Computed values

| formula | symmetry | system | theory | remark | result | lab value |
|---|---|---|---|---|---|---|
| cubic TiZrBa<sub>2</sub>O<sub>6</sub> | #225 | [001] axis strained by +1%, remaining dimensions unchanged | PET-MAD-S 1.6 (machine-learned potential) | - | strain energy per atom 1.289 meV/atom; axial stress under uniaxial loading (tensile positive) 2.927 GPa | - |
| trigonal ZrSiGe<sub>2</sub> | #156 | - | MACE-MPA-0 (machine-learned potential) | without LO-TO splitting | highest phonon wavenumber at q = 0 (without LO–TO splitting) 332 cm⁻¹ | - |
| rhombohedral NbTaLi<sub>2</sub>O<sub>6</sub> | #148 | - | PET-OMat-S (machine-learned potential) | - | bulk elastic modulus 139 GPa | - |
| L12 Rh<sub>3</sub>Zr | - | - | PBEsol | - | mass density 11.15 g/cm^3; average nearest-neighbor distance 2.761 Å; unit-cell parameter a 3.905 Å; average Zr-site bond length (12 nearest neighbors) 2.761 Å | a = 3.92 Å (diffraction) |
| trigonal AlInP<sub>2</sub> | #156 | - | PBEsol | - | volume 22.8 Å³/atom | - |
| tetragonal TiRuSr<sub>2</sub>O<sub>6</sub> | #87 | - | MACE-MPA-0 (machine-learned potential) | - | volume 12.5 Å³/atom | - |
| rhombohedral ScCuOS | #160 | lattice fixed to that of CuInOS | optB88-vdW | - | computed E<sub>g</sub>^dir 1.205 eV | - |
| CaMnF4 | I4/mcm | - | SevenNet-l3i5 (machine-learned potential) | - | volume 13.3 Å³/atom | - |
| La2Au2GePb | P3m1 | - | PET-MAD-S 1.6 (machine-learned potential) | - | volume 25.8 Å³/atom | - |
| AgCu2Al | Imm2 | -1.6% uniaxial strain along [001] | PBEsol | - | unit-cell parameter a 3.710 Å; unit-cell edge length b 3.798 Å; unit cell dimension c 22.82 Å; mass density 8.118 g/cm^3; average nearest-neighbor distance 2.607 Å; minimum first-shell coordination distance d<sub>min</sub> of Ag 2.655 Å | - |
| RbSbP2 | Fd-3m | - | SevenNet-l3i5 (machine-learned potential) | - | VRH shear modulus G 23.67 GPa; Young's modulus (Voigt–Reuss–Hill average) 66.45 GPa; c<sub>11</sub> 132.3 GPa; c<sub>12</sub> 106.2 GPa; c<sub>44</sub> 35.25 GPa | - |
| monoclinic PbGe<sub>3</sub>S<sub>4</sub> | #8 | - | PBEsol | - | harmonic mean of the directional hole effective masses 0.300 m0 | - |
| WMoSe4 | - | sheet, +1% biaxial strain in its plane | rSCAN | - | EA 4.10 eV | - |
| monoclinic Pb<sub>5</sub>Sn<sub>3</sub>Se<sub>7</sub>Te | #6 | - | TASK | - | computed E<sub>g</sub>^dir 0.665 eV | - |
| monoclinic SnGe<sub>3</sub>TeSe<sub>3</sub> | #6 | - | rVV10 | - | minimum optical phonon frequency ω<sub>min</sub> at the Γ point (imaginary modes negative) 18.93 cm⁻¹ | - |
| WNbO4 | Cmmm | +4.5% biaxial strain in the (001) plane, other dimensions held | r2SCAN | - | DOS near E<sub>F</sub> (about ±0.2 eV) 0.496 states/eV per atom | - |
| orthorhombic CaF<sub>2</sub> | #26 | - | PBE | - | computed band gap E<sub>g</sub> 6.26 eV | CaF2 (Fm-3m): band gap 12.2 eV |
| SnSiGe2 | P2 | - | PET-OMat-S (machine-learned potential) | - | formation energy per atom 0.30 eV atom⁻¹ | - |
| Ag3AsSe3 | R3c | - | PBEsol | - | harmonic mean of the directional hole effective masses 0.345 m0 | - |
| tetragonal NbVO<sub>4</sub> | #119 | biaxially strained by +1% in the (100) plane | MACE-MPA-0 (machine-learned potential) | - | volume 13.0 Å³/atom | - |
| hexagonal PbZnCo<sub>4</sub> | #187 | - | optB88-vdW | doubtful: it includes the strain energy of another functional's geometry | formation energy per atom 0.39 eV atom⁻¹ | - |
| ScAsO4 | I-4 | - | MACE-MPA-0 (machine-learned potential) | - | c<sub>44</sub> 7.88 GPa; VRH Poisson's ratio 0.292; isotropic aggregate V<sub>P</sub> 3.930 km s⁻¹; polycrystalline transverse sound velocity 2.131 km s⁻¹; elastic-constant Debye temperature T<sub>D</sub> 253.7 K | - |
| orthorhombic Zr<sub>3</sub>GeO<sub>8</sub> | #65 | lattice fixed to that of Sn<sub>3</sub>GeO<sub>8</sub> | rigid-ion Morse (force field) | - | VRH shear modulus G 127.2 GPa; Young's modulus (Voigt–Reuss–Hill average) 340.0 GPa; VRH Poisson's ratio 0.337; isotropic aggregate V<sub>P</sub> 9.420 km s⁻¹; polycrystalline transverse sound velocity 4.676 km s⁻¹; elastic-constant Debye temperature T<sub>D</sub> 696.6 K | - |
| trigonal GeSi<sub>5</sub>C<sub>6</sub> | #156 | biaxially strained by -4.5% in the (0001) plane | SevenNet-l3i5 (machine-learned potential) | - | minimum optical phonon frequency ω<sub>min</sub> at the Γ point (imaginary modes negative) 104.4 cm⁻¹ | - |
| monoclinic InSc<sub>7</sub>N<sub>8</sub> | #12 | biaxially strained by +1% in the (010) plane | r²SCAN+D3(BJ)-ATM | - | computed band gap E<sub>g</sub> 0.80 eV | - |
| wurtzite InN | - | - | r²SCAN+SOC | - | volume 15.6 Å³/atom | volume 15.39 Å³/atom (diffraction) |
| face-centered cubic Ni | - | - | optB86b-vdW | - | c<sub>12</sub> 171.3 GPa; c<sub>44</sub> 134.9 GPa; highest spin moment of any atom 0.615 Bohr magnetons | C12 150 GPa (fcc, single crystal), C44 124 GPa (fcc, single crystal), ordered moment 0.62 μB (for Ni, neutron scattering) |
| cubic InRbCs<sub>2</sub>F<sub>6</sub> | #225 | [111] axis strained by -4.5%, remaining dimensions unchanged | r²SCANh | - | computed band gap E<sub>g</sub> 7.45 eV | - |
| hexagonal AlBNP | #187 | - | LDA | - | VRH shear modulus G 50.10 GPa; Young's modulus (Voigt–Reuss–Hill average) 124.9 GPa; c<sub>11</sub> 444.2 GPa; c<sub>12</sub> 156.4 GPa; c<sub>13</sub> 1.76 GPa; c<sub>33</sub> 29.19 GPa | - |
| monoclinic Ti<sub>3</sub>SiO<sub>8</sub> | #10 | - | PBEsol | - | volume 9.7 Å³/atom | - |
| tetragonal Nb<sub>2</sub>CN | #123 | uniaxial strain ∥ [100]: +3% | PET-OMat-S (machine-learned potential) | - | volume 11.4 Å³/atom | - |
| rhombohedral AlIn<sub>3</sub>P<sub>2</sub>Sb<sub>2</sub> | #160 | uniaxial strain ∥ [11-20]: +1% | PBEsol | - | strain averaged over the two transverse directions -0.302 % | - |